Simulation summary

compound; symmetry; case; experimental value; method; remark; result
In5Al3As4Sb4; R3m; Se substituting for Sb (site 4 of 4), 1 in 12; -; r²SCAN; doubtful; substitution energy E_sub 0.0 eV
hexagonal V₅P₃N; P6₃/mcm; neutral oxygen interstitial, 36-atom cell; -; GGA-PBEsol; -; D(E) averaged from about 0.4 eV below to about 0.4 eV above E_F 0.806 states/eV per atom
tetragonal YCuP; I4₁md; calcium substituting for yttrium, 1 in 10; -; r²SCAN; -; D(E) averaged from about 0.4 eV below to about 0.4 eV above E_F 0.372 states/eV per atom
orthorhombic FeCo₂B(010) surface; Pnma; 16.3 Å film; -; HISS; doubtful; E_vac − E_F 4.1 eV
hexagonal ScNiSn; P-62m; neutral tin-site vacancy, 27-atom cell; -; r2SCAN+rVV10; -; D(E) averaged from about 0.4 eV below to about 0.4 eV above E_F 0.465 states/eV per atom
α-cristobalite GeO2; P41212; (101) surface, 8.2 Å film; bulk GeO2 (rutile, P42/mnm): band gap 4.68 eV (10 K, optical absorption); HSE; -; calculated minimum direct band gap 5.345 eV
monoclinic TiRu₂FeC; C2/m; -; -; r²SCAN; -; D(E) averaged from about 0.4 eV below to about 0.4 eV above E_F 0.416 states/eV per atom
bcc iron; Im-3m; -; ordered moment 2.2 μB (for Fe, polarized neutron diffraction); TASK; -; "D(E) averaged from about 0.4 eV below to about 0.4 eV above E_F 0.733 states/eV per atom; spin polarization near E_F -68.84 %; maximum local spin moment 2.829 μ_B"